Computed values

DFT-PBEsol predicts that Au2Ag3 (C2/m) has a bulk elastic modulus of 140 GPa. DFT-PBEsol predicts that KNaPH (P3m1) has a bulk elastic modulus of 19 GPa. PET-MAD-S 1.6 (machine-learned potential) gives Hg3CdSe3S (R3m, No. 160) a bulk elastic modulus of 49 GPa. DFT-PBEsol predicts that Fe2Rh8PtAuGa4 (I4/mmm) has a bulk elastic modulus of 225 GPa. PET-OMat-S (machine-learned potential) predicts that In3Pt5 (Pbam, No. 55) has a bulk elastic modulus of 160 GPa. DFT-r2SCAN gives Ni4SnSiO8 (F-43m) a bulk elastic modulus of 198 GPa. PET-OMat-S (machine-learned potential) gives ScNaP2S6 (Fdd2, No. 43) a bulk elastic modulus of 15 GPa. rVV10 gives CoTeBr (R3m, No. 160) a bulk elastic modulus of 36 GPa. PET-OMat-S (machine-learned potential) gives CrGe2 (Pnma, No. 62) a bulk elastic modulus of 154 GPa. DFT-r2SCAN gives Y4Se3STe2 (C2, No. 5) a bulk elastic modulus of 45 GPa. PET-MAD-S 1.6 (machine-learned potential) gives Ga5Ru6Ta (Cmmm, No. 65) a bulk elastic modulus of 189 GPa. rVV10 gives NbS2F2 (P-1, No. 2) a bulk elastic modulus of 42 GPa. SevenNet-l3i5 (machine-learned potential) predicts that In2KCsF6 (R3, No. 146) has a bulk elastic modulus of 29 GPa. DFT-PBEsol gives HfTi4N5 (Immm) a bulk elastic modulus of 292 GPa. DFT-PBEsol gives Cs4ZnAs2 (R-3m) a bulk elastic modulus of 13 GPa. DFT-PBEsol gives NaCl-type barium polonide a bulk elastic modulus of 29 GPa. DFT-PBEsol gives Cs2SrPb2Se4 (C2/m) a bulk elastic modulus of 20 GPa. PET-OMAD-S (machine-learned potential) gives Al3CaGe (P1, No. 1) a bulk elastic modulus of 58 GPa. DFT-PBEsol gives Ti4VN4 (I4/m) a bulk elastic modulus of 256 GPa. DFT-PBEsol predicts that Ag6RbCsTe4 (C2/m, No. 12) has a bulk elastic modulus of 12 GPa. MACE-MPA-0 (machine-learned potential) gives SnIrRuTi (Imm2, No. 44) a bulk elastic modulus of 231 GPa. MACE-MPA-0 (machine-learned potential) predicts that Al2Ga3As2Sb3 (I-4m2, No. 119) has a bulk elastic modulus of 54 GPa. MACE-MPA-0 (machine-learned potential) gives PtRuTa2 (I4/mmm, No. 139) a bulk elastic modulus of 249 GPa. In the lab, SrRuO3 (Pnma) shows a bulk modulus of 171.5 GPa (polycrystal, speeds of sound). SevenNet-l3i5 (machine-learned potential) gives SRO (P63/mmc, No. 194) a bulk elastic modulus of 123 GPa. DFT-PBEsol gives Co5Ti (Cmmm, No. 65) a bulk elastic modulus of 222 GPa. DFT-r2SCAN gives Ga3NiCo2 (P-3m1, No. 164) (remark: doubtful) a bulk elastic modulus of 176 GPa. DFT-r2SCAN gives Zn4Sc3Si2 (P-62m, No. 189) a bulk elastic modulus of 102 GPa. MACE-MPA-0 (machine-learned potential) predicts that Pt3PdNb6Ta6 (R3, No. 146) has a bulk elastic modulus of 220 GPa. PET-OMat-S (machine-learned potential) gives AgAuSc (I4mm, No. 107) a bulk elastic modulus of 101 GPa. DFT-r2SCAN gives HgMg4SeTe4 (Imm2, No. 44) a bulk elastic modulus of 39 GPa. PET-OMat-S (machine-learned potential) predicts that CeY3Ag8In4 (Pm-3m) has a bulk elastic modulus of 70 GPa. PET-OMAD-S (machine-learned potential) gives Al4Ga4N7As (Cm, No. 8) a bulk elastic modulus of 156 GPa.